GGA-PBEsol predicts that rocksalt titanium mononitride has a maximum phonon frequency at Γ (simulation cell) of 566.2 cm-1, a ν (Hill average) of 0.222, a longitudinal sound velocity vl (polycrystalline) of 10.21 km s⁻¹, a speed of sound (shear waves, polycrystal) of 6.102 km s⁻¹ and a θD from elastic constants of 956.4 K. Experiment gives it a Poisson's ratio of 0.19 (polycrystal, 298 K), a longitudinal speed of sound of 9.4 km/s (Brillouin scattering), a transverse speed of sound of 5.72 km/s (Brillouin scattering) and a Debye temperature of 636 K (B1, calorimetric, computed per mole of metal atoms, not per mole of all atoms, low-temperature specific heat).
GGA-PBEsol predicts that hexagonal close-packed yttrium (under biaxial strain of -0.75% in the (112̄0) plane) has a lattice parameter along the a axis of 3.582 angstrom, a cell length c of 5.555 angstrom, a density of 4.754 g cm⁻³, a mean distance to the closest neighbouring atom of 3.466 angstrom, a minimum distance from Y to its nearest neighbors of 3.466 angstrom and a longest Y bond length in the first coordination shell of 3.615 angstrom. In experiments on unstrained Y (α, P63/mmc), the density is 4.5 g/cm³ (300 K). In experiments on unstrained Y (α-Y, Mg type, P63/mmc), a = 3.648, c = 5.732 Å.
GGA-PBEsol predicts that SiGe (space group P6̄m2, hexagonal) has a volume of 21.2 Å3/atom.
GW (G₀W₀@PBE) gives zinc-blende ZnSe (space group F-43m) (+2% uniaxial strain along [001], other dimensions held) a calculated VBM–CBM gap of 2.24 eV. When unstrained ZnSe (F-43m) is measured, the band gap is 2.82 eV.
PET-OMAD-S+D3(BJ) (machine-learned potential) gives zinc silicon nitride (space group P3m1, trigonal) a GH of 94.64 GPa, a Young's modulus (Voigt–Reuss–Hill average) of 243.7 GPa, a second-order elastic constant C11 of 330.5 GPa, a second-order elastic constant C12 of 129.3 GPa, a second-order elastic constant C13 of 98.65 GPa and a second-order elastic constant C33 of 408.8 GPa.
GGA-PBE predicts that cubic ZIS (space group Fd3̄m, cubic) has a direction-averaged hole mass mh (harmonic mean) of 0.996 m_0.
GGA-PBEsol gives rock-salt TiC (space group Fm-3m) (+1.6% biaxial strain in the (001) plane, other dimensions held) a basal-plane ρλ of 24.27 10⁻¹⁶ Ω m², a ρλ along the c-axis of 25.43 10⁻¹⁶ Ω m², an energy relative to the unstrained structure of 10.08 meV per atom and a mean in-plane normal stress in the tension-positive convention of 9.822 GPa.
GGA-PBEsol predicts that hexagonal chromium disilicide has a volume of 11.6 Å3/atom. Measurements on CrSi2 (P6422) find a volume of 12.02 Å³/atom (diffraction).